formula & space group & theory & result & experimental value \\
\hline
Tl$_{2}$HgGeTe$_{4}$ & No. 121 & r2SCAN+rVV10 & volume 31.6 Å³ per atom & volume 30.85 Å³/atom (175 K, diffraction) \\
Ba$_{2}$MoO$_{3}$F$_{4}$ & No. 9 & r2SCAN meta-GGA & density 5.25 g/cm³; energy above competing phases -28 meV/atom; cohesive energy 5.54 eV/atom & - \\